Calculated properties

Within r2SCAN+rVV10, ErNbN2 (space group P63/mmc) is found to have a bulk elastic modulus of 262 GPa.
ThRu2P2 (space group Pnma) was studied in DFT-r2SCAN, where its bulk elastic modulus equals 198 GPa.
Within r2SCAN+U, NaGaVO4 (space group P2/c) is found to have a bulk elastic modulus of 86 GPa.
Within DFT-r2SCAN, V2Ru3Si (space group Cmmm) is found to have a bulk elastic modulus of 262 GPa.
CaBi4O9 (space group P2/c) was studied in r2SCAN+rVV10, where its bulk elastic modulus equals 84 GPa.
HfTiInN (space group P-3m1) was studied in DFT-r2SCAN, where its bulk elastic modulus equals 151 GPa.
Within DFT-r2SCAN, monazite-type bismuth orthophosphate (space group P21/c) is found to have a bulk elastic modulus of 108 GPa. Experiment gives it a bulk modulus of 117 GPa (high-pressure powder X-ray diffraction).
CaPdIn4 (space group Cmcm) was studied in r2SCAN+rVV10, where its bulk elastic modulus equals 65 GPa.
Within DFT-r2SCAN, ZnTiNb2O8 (space group P2) is found to have a bulk elastic modulus of 175 GPa.
Within DFT-r2SCAN, Cu2CdSnTe3S (space group Cm) is found to have a bulk elastic modulus of 53 GPa.
Th2SeI2 (space group R-3m) was studied in r2SCAN+D4, where its bulk elastic modulus equals 26 GPa.
ScAl3N4 (space group Cm) was studied in DFT-r2SCAN, where its bulk elastic modulus equals 187 GPa.